Calculated properties

crystal; space group; method; calculated bandgap [eV]; experiment
rock-salt SrO; -; DD-r²SCANH with spin-orbit coupling; 6.1; band gap 5.7 eV
monoclinic LaNbO4; -; HSE06; 5.3; band gap 4.35 eV (monoclinic fergusonite, powder, UV-vis diffuse reflectance)
Te3SO12; P-1, No. 2; r²SCAN+D4; 1.1; -
CuGeAsTe; R3m; HSE06; 0.0; -
CsSnP; P6_3mc, No. 186; HSE06; 1.0; -
lautite (CuAsS); Pnma; HSE06; 0.6; -
CeZr2CN2; C2/m, No. 12; PBEsol; 0.0; -
Ba3Hf3O6(BO3)2; P-62m, No. 189; DD-r²SCANH with spin-orbit coupling; 6.5; -
Li3TaPd3S4; P-43m, No. 215; HSE06; 1.5; -
CeThO4; P63mc; HSE06; 3.1; -
HfGeO4; I41/a; HSEsol; 6.3; -
HgMo2Te4; P-3m1; HSE06; 1.3; -